Computed values

formula & symmetry & system & expt. & method & remark & result \\
\hline
Zr$_4$BiAs$_3$Se$_4$ & Cm & - & - & PET-OMAD-S (machine-learned potential) & - & polycrystalline shear wave velocity 2.574 km s⁻¹; Debye temperature from elastic constants 308.4 K \\
NaFeS$_3$ & R-3 & +1% biaxial strain in the (0001) plane & - & HSE06 & - & ΔE vs. the undeformed cell 1.765 meV atom⁻¹; mean in-plane stress σ$_∥$ (positive = tensile) 1.454 GPa \\
PtSiS & Pca21 & at 15 GPa & - & r2SCAN & without LO-TO splitting & maximum zone-center phonon frequency (no LO-TO splitting) 497 cm^-1 \\
Hf3TaPd2 & P4mm & - & - & PET-OMat-S (machine-learned potential) & - & atomic volume 19 Å³ per atom \\
SrCa$_2$Mg$_6$N$_6$ & P-31m & - & - & M06 & - & calculated electronic band gap 3.8 eV \\
vanadium dioxide & Fm-3m & - & V2O4 (P21/c): formation enthalpy -342 kcal/mol, or -2.47 eV/atom (298 K) & r2SCAN & doubtful & formation energy per atom -2.3 eV atom⁻¹ \\
IGZO & R3m & - & - & r2SCAN & without LO-TO splitting & maximum zone-center phonon frequency (no LO-TO splitting) 648 cm^-1 \\
tetrataenite (NiFe) & - & +1% biaxial strain in the (110) plane & unstrained NiFe (P4/mmm): volume 11.49 Å³/atom (diffraction) & vdW-DF2 & - & atomic volume 12 Å³ per atom \\
hexagonal lanthanum oxide & P-3m1 & +1% uniaxial strain along [1-100] & - & PBEsol & - & lowest zone-center optical phonon frequency (negative if imaginary) 103.5 cm^-1; isotropic average of the lattice thermal conductivity tensor at room temperature 3.723 W m-1 K-1; 300 K lattice thermal conductivity (LTC) transverse to the c axis 3.814 W m-1 K-1; phonon thermal conductivity along the c-axis at room temperature 3.541 W m-1 K-1; isotropic average of the lattice thermal conductivity tensor at room temperature in the absence of isotopic disorder 3.724 W m-1 K-1 \\
D022 VPd$_3$ & - & +3% shear strain between [100] and [001] & - & PBEsol+SOC & - & net magnetic moment μ 0.1 Bohr magnetons per atom \\
ordered Sc$_2$As$_{0.5}$Sb$_{0.5}$Bi & P2/m & - & - & HSE06 & - & density of states N(E) averaged over approximately E$_F$ ± 0.2 eV 0.108 states/eV per atom \\
PbCd$_4$Te$_2$Se$_3$ & Cm & - & - & PET-MAD-S 1.6+D3(BJ) (machine-learned potential) & doubtful: the cell and its end members may not have kept one structure & energy relative to the composition-weighted average of PbCd$_4$Te$_5$ and PbCd$_4$Se$_5$ in their Imm2 forms -6.956 meV atom⁻¹ \\